DFT results

Calculations on LiCl (space group I4/mmm) with HSE06@PBE yield a computed bandgap of 7.0 eV. Measurements on LiCl (Fm-3m) find a band gap of 9.4 eV.
With DFT-PBE, we obtain for a freestanding sheet of GaSe a computed bandgap of 1.8 eV.
Calculations on GeSi3C3Sn (space group No. 25) ([100] axis strained uniaxially by -1.5%) with PBE+D3(BJ) yield a computed bandgap of 0.0 eV.
Calculations on CuC2N2S2 (space group No. 2) with r2SCAN+rVV10 yield a computed bandgap of 0.0 eV. In the lab, it shows a band gap of 1.3 eV (triclinic chain structure, powder, diffuse reflectance).